Computed values

compound, symmetry, case, functional, remark, result, measured
trigonal C3 Nb2 Ta3 Ti1, "P3m1, no. 156", -, LDA, -, volume 13.2 Å³ per atom, -
RbCsGaF5, Pmmm, -, r²SCAN, -, volume 20.1 Å³ per atom, -
tetragonal Nb1 Sn1 Zr1, "I4/mmm, no. 139", biaxially strained by +2% in the (110) plane, HSE06, without LO-TO splitting, highest zone-center phonon 233 cm⁻¹, -
rhombohedral F6 Ni1 Sn1, "R-3, no. 148", at 5 gigapascals, HSEsol, -, largest spin moment on one atom 1.792 μB, -
monoclinic In1 O7 Si2 Y1, "C2, no. 5", -, PBEsol, -, bulk modulus 147 GPa, -
half-Heusler HfPtGe, -, uniaxial strain ε = +1.2% along [001], HSE06, without LO-TO splitting, highest zone-center phonon 186 cm⁻¹, -
rhombohedral Al3 Sc2 Zn1, "R-3m, no. 166", biaxially strained by -0.75% in the (0001) plane, r²SCAN-L, -, "density of states within about 0.2 eV of the Fermi level 0.690 states/eV per atom; energy relative to the unstrained cell 1.731 meV/atom; mean in-plane stress, positive in tension -1.754 GPa", -
orthorhombic Au3 Mg5, "Cmmm, no. 65", -, PBEsol, -, elastic Debye temperature 257.0 K, -
hexagonal Ni3 Si2 Zr1, "P6/mmm, no. 191", -, r²SCAN, -, density of states within about 0.2 eV of the Fermi level 0.413 states/eV per atom; spin polarisation near the Fermi level -6.57 %; largest spin moment on one atom 0.412 μB, -
triclinic Al1 Ga1 In2 S4, "P1, no. 1", -, HSE06, -, calculated band gap 1.29 eV, -
tetragonal As2 Ba2 Mg2 O1, "I4/mmm, no. 139", -, vdW-DF-cx, doubtful: it includes the strain energy of another functional's geometry, formation energy -1.61 eV per atom, -
trigonal Br1 Cs3 F2, "P-3m1, no. 164", biaxially strained by -1.5% in the (10-10) plane, PBEsol, -, "energy relative to the unstrained cell 1.243 meV/atom; mean in-plane stress, positive in tension -0.422 GPa", -
monoclinic C3 Mo2 Ta2, "C2/m, no. 12", -, optB86b-vdW, doubtful: it includes the strain energy of another functional's geometry, formation energy -0.43 eV per atom, -
orthorhombic PdSi, -, uniaxial strain ε = -3.6% along [001], r²SCAN, -, "density of states within about 0.2 eV of the Fermi level 0.246 states/eV per atom; energy relative to the unstrained cell 7.588 meV/atom; uniaxial stress, positive in tension -4.502 GPa", -
cubic Cu2 Ga1 Zr1, "Fm-3m, no. 225", "-2.25% strain along [111], no Poisson relaxation", SevenNet-0 (machine-learned potential), -, "energy relative to the unstrained cell 3.388 meV/atom; uniaxial stress, positive in tension -3.315 GPa", -
HfGeO4, Cmmm, +2% biaxial strain in the (001) plane, r²SCAN, without LO-TO splitting, highest zone-center phonon 788 cm⁻¹, -
tetragonal As2 In3 K1 Te2, "P-4m2, no. 115", -, HSE12, -, calculated smallest direct gap 1.149 eV, -
monoclinic InVO4, "C2/m, no. 12", -, PBEsol, -, volume 13.8 Å³ per atom, InVO4 (Cmcm): volume = 13.53 Å³/atom (diffraction)
rhombohedral Cs1 F6 I1, "R-3m, no. 166", -, PBEsol, doubtful, hole mass (harmonic mean over directions) 5.550 m_e, -
trigonal Se2 Sn1 Te2 W1, "P3m1, no. 156", -, MS-PBEl, -, density of states within about 0.2 eV of the Fermi level 0.263 states/eV per atom, -
Sr2LaTaO6, C2/m, -, SevenNet-0 (machine-learned potential), -, shear modulus (Hill average) 47.72 GPa; Young's modulus (Hill average) 126.4 GPa; highest zone-centre vibration of the computed cell 738.8 cm⁻¹; Poisson's ratio (Hill average) 0.325; longitudinal speed of sound in a polycrystal 5.392 km/s; transverse speed of sound in a polycrystal 2.746 km/s, -
tetragonal As1 Ca4 Cl1 Te2, "I4/mmm, no. 139", -, vdW-DF, -, volume 31.6 Å³ per atom, -
Cs4H4S2TeSe, Cm, -, HSE06, -, volume 35.5 Å³ per atom, -
HgZnPb2Bi4, I-4, on the lattice of HgZnSn2Bi4, r²SCAN, without LO-TO splitting, highest zone-center phonon 169 cm⁻¹, -